With PET-OMat-S (machine-learned potential), we obtain for Ag2Au2Sn in Cm, no. 8 a ΘD (elastic) of 129.1 K.
Calculations on a freestanding sheet of VSnSe4 in C2/m, no. 12 (2L) with rVV10 yield an energy of cleavage of 0.45 J/m².
With HSE06 hybrid DFT, we obtain for Ti4AgAl5(110) surface in P4/mmm, no. 123 (6.0 Å slab) (remark: doubtful: it includes the strain energy of another functional's geometry) a surface energy γ of 1.79 J/m².
Calculations on Sr2ZnPBi in P-1, no. 2 with TM yield a computed width of the largest electronic gap close to EF of 0.336 eV and a computed HOMO-LUMO energy gap ΔEHL of 0.336 eV.
Calculations on the (100) surface of Pd8Au3 in C2/m (8.5 Å film) with EAM (force field) yield a surface energy γ of 1.58 J/m².
With HSE06 hybrid DFT, we obtain for Sc2PtNiZn4 in Amm2, no. 38 a volume per atom of 16.4 Å³ per atom.
Calculations on La3Cu(100) surface in Pnma, no. 62 (7.0 Å slab) with HSE06 hybrid DFT (remark: doubtful: it includes the strain energy of another functional's geometry) yield a surface energy γ of 0.80 J/m².
Calculations on Sc2SnN(11-20) surface in P63/mmc, no. 194 (4.9 Å slab) with HSE06 hybrid DFT yield a computed electronic band gap of 0.00 eV.
Calculations on a neutral Sb vacancy (site 3 of 4) in Sb8Se3 in C2/m (44-atom cell) with DFT-LDA yield a density of states within about 0.4 eV of the Fermi energy of 0.251 states/eV per atom.
With DFT (PBEsol), we obtain for the neutral Cu vacancy (site 3 of 3) in PtCu5Zn6 in Immm, no. 71 (supercell of 36 atoms) an average outward displacement of the defect's nearest neighbors of -0.036 angstrom and a maximum host-atom displacement of 0.112 angstrom.
Calculations on FeCo4Al3 in P4/mmm, no. 123 with PET-OMat-S (machine-learned potential) yield an E_form of -0.46 eV atom⁻¹.
With DFT (PBEsol), we obtain for MgTe in F-43m a computed electronic band gap of 2.35 eV. Measurements on it find a band gap of 3.6 eV.
Calculations on Pb substituting for Al in ordered TiCo2Ga0.5Al0.5 in P4/mmm, no. 123 (1/4 substitution) with r2SCAN meta-GGA yield a density of states within about 0.4 eV of the Fermi energy of 0.367 states/eV per atom, a spin polarisation of the electronic states near the Fermi level of 63.08 %, a net magnetic moment of the simulation cell (spin only) of 9.03 Bohr magnetons and a largest local magnetic moment (spin contribution) of 1.003 Bohr magnetons.
With BEEF-vdW, we obtain for ScAu2Si(001) surface in Cmcm, no. 63 (13.9 Å slab) (remark: doubtful: it includes the strain energy of another functional's geometry) a surface energy γ of 1.30 J/m².
With DFT (PBEsol), we obtain for the neutral Mg vacancy (site 2 of 2) in Mg2Cd4HgSe7 in R3m, no. 160 (supercell of 42 atoms) (remark: doubtful: the moment doesn't fit the electron count, so bands are partly filled on this k-mesh) a net magnetic moment of the simulation cell (spin only) of 1.492 Bohr magnetons and a largest local magnetic moment (spin contribution) of 0.218 Bohr magnetons.
Calculations on CaRh2Ge2 in P4/nmm with DFT (PBEsol) yield a wavenumber of the lowest-lying optical phonon at the Brillouin zone centre (negative if imaginary) of 58.79 1/cm.
With DFT (PBEsol), we obtain for a neutral Ni-on-Ti antisite defect in Ti2Ni in I4/mcm, no. 140 (supercell of 24 atoms) a density of states within about 0.4 eV of the Fermi energy of 1.363 states/eV per atom.
With DFT (PBEsol), we obtain for the neutral I vacancy in K5PdO2I in P4/mmm, no. 123 (36 atoms per supercell, pure elements as reference) a formation energy E_f of 3.75 eV.
Calculations on Ba substituting for Sr in SrLaCu2As2 in P-3m1, no. 164 (1/4 substitution) with DFT (PBEsol) yield a density of states within about 0.4 eV of the Fermi energy of 0.393 states/eV per atom.
With r2SCAN meta-GGA, we obtain for HfCuSi2(100) surface in P4/nmm, no. 129 (7.3 Å slab) a density of states within about 0.2 eV of the Fermi energy of 0.503 states/eV per atom.
With r2SCAN meta-GGA, we obtain for Ge substituting for As (next to 2 Ga and 2 In) in ordered In0.75Ga0.25As0.75Sb0.25 in Pmm2, no. 25 (1/12 substitution) (remark: doubtful) a ΔE_sub of 1.16 eV.
Calculations on Li4Sr4Bi3Sb in I4mm, no. 107 with DFT (PBEsol) (remark: doubtful) yield a me* of 0.15 mₑ.
With DFT-LDA, we obtain for a neutral Al vacancy in Ni6AlTe2 in Cm (36-atom cell, from the pure elements) (remark: doubtful: it includes the strain energy of another functional's geometry) a formation energy E_f of 4.43 eV.
Calculations on P substituting for Se (next to 2 Pt and 1 Te) in ordered PtS0.5SeTe0.5 in P21, no. 4 (6.25% P doping) with r2SCAN+rVV10 yield a unit cell dimension a of 5.698 angstrom, a b lattice parameter of 8.518 angstrom, a unit-cell parameter c of 5.874 angstrom, an average of the 3 shortest interatomic distances from the doping site of 2.342 angstrom and a relative variation of the volume per atom of -0.868 %.